## BiClFe [Pmn2$_1$]
r²SCAN results
net spin moment: 1.0 μ_B/atom

## YNbO$_4$ (yttrium niobate) [P-4m2], external pressure of 20 GPa
vdW-DF results
remark: doubtful
hole effective mass (harmonic mean over directions): 1.347 m0

## Al$_2$AsGaInSb$_3$ [Pm], +2% uniaxial deformation along [010]
MACE-MPA-0 (machine-learned potential) results
volume: 30 Å3/atom

## F$_2$NNa$_4$P [P3m1], external pressure of 3 GPa
SevenNet-l3i5 (machine-learned potential) results
volume: 15 Å3/atom

## AlAs$_3$Ga$_2$ [Imm2]
GW (G₀W₀@PBEsol) results
calculated band-gap energy: 1.4 eV

## zinc-blende aluminium phosphide
LDA results
calculated minimum vertical band gap: 3.200 eV
experimental value: smallest direct gap = 3.62 eV (zincblende, 300 K, excitonic gap, photoluminescence)

## Sr2PtO2S2 [I4/mmm]
MACE-MPA-0 (machine-learned potential) results
ΔH$_f$: -1.5 eV per atom

## SnSi5C6 [Cm], +1.2% biaxial strain in the (001) plane
PBEsol results
cell length a: 16.64 angstrom
cell parameter along the b axis: 3.196 angstrom
cell length c: 5.456 angstrom
crystallographic density D$_x$: 4.035 g/cm³
⟨d$_{NN}$⟩: 1.906 angstrom
min. Si–1NN distance: 1.836 angstrom

## orthorhombic magnesium silicon nitride [Pna2$_1$]
PBE results
cell length a: 5.309 angstrom
cell parameter along the b axis: 6.495 angstrom
cell length c: 5.027 angstrom
crystallographic density D$_x$: 3.081 g/cm³
⟨d$_{NN}$⟩: 1.836 angstrom
min. NN distance for Mg: 2.081 angstrom
experimental value: a = 5.282, b = 6.459, c = 4.986 Å (293 K, powder XRD, on the paper's own axes), density = 3.12 g/cm³ (X-ray density, X-ray powder diffraction)

## CaF$_6$NiRb$_2$ [R-3m]
r²SCAN results
net spin moment: 0.2 μ_B/atom

## PbTe$_2$Zn [R-3m]
PBEsol results
cell length a: 4.236 angstrom
cell length c: 21.33 angstrom
crystallographic density D$_x$: 7.932 g/cm³
⟨d$_{NN}$⟩: 2.951 angstrom

## Ti [Fm-3m]
PBE results
mean density of states in a window of roughly ±0.4 eV centred on E$_F$: 1.686 states/eV per atom
maximum phonon frequency at Γ (simulation cell): 221.5 cm-1

## WMo3S8 [Pmm2]
PBE+D3(BJ) results
hole effective mass (harmonic mean over directions): 0.694 m0

## S (sulphur) [P3$_1$21]
LDA results
remark: doubtful
cell length a: 4.035 angstrom

## SSeZn$_2$ [R3m]
Stillinger-Weber (force field) results
bulk modulus: 84 GPa

## BiIn$_2$SbTe$_6$, free-standing 2D crystal
HSEsol results
calculated minimum vertical band gap: 0.418 eV

## DyLaNi2C4 [Amm2], -1.2% biaxial strain in the (001) plane
PBEsol results
cell length a: 7.401 angstrom
cell parameter along the b axis: 4.455 angstrom
cell length c: 6.029 angstrom
crystallographic density D$_x$: 7.799 g/cm³
⟨d$_{NN}$⟩: 1.834 angstrom
min. Ni–1NN distance: 1.928 angstrom

## 24R-zinc(II) sulfide, under biaxial strain of -1.5% in the (11-20) plane
PBE results
m$_e$*: 0.17 m0
experimental value: unstrained ZnS (phase not stated): electron mass = 0.28 m_e (300 K)

## TiS [R-3m]
r²SCAN results
mean density of states in a window of roughly ±0.2 eV centred on E$_F$: 0.780 states/eV per atom

## Li2AuSn [F-43m]
PBEsol results
cell length a: 6.451 angstrom
crystallographic density D$_x$: 8.153 g/cm³
⟨d$_{NN}$⟩: 2.793 angstrom
min. Au–1NN distance: 2.793 angstrom
maximum distance from Au to its first-shell neighbors: 2.793 angstrom
experimental value: a = 6.438 Å (diffraction)

## Ti3AlN [Pm-3m]
PBEsol results
volume: 14 Å3/atom

## MoSi$_6$W$_2$ [C2/m], under biaxial strain of +1% in the (010) plane
PBEsol results
volume: 14 Å3/atom

## CaCuOS [Pmmm], at 15 GPa
PBE results
mean Fermi velocity ⟨v$_F$⟩: 5.903 10⁵ m/s

## Be$_2$N$_2$Zn [P-3m1]
PBEsol results
crystallographic density D$_x$: 4.827 g/cm³
⟨d$_{NN}$⟩: 1.846 angstrom
cell length a: 2.939 angstrom
cell length c: 5.122 angstrom
⟨d$_{NN}$⟩ (Zn site, 6-fold coordination): 2.232 angstrom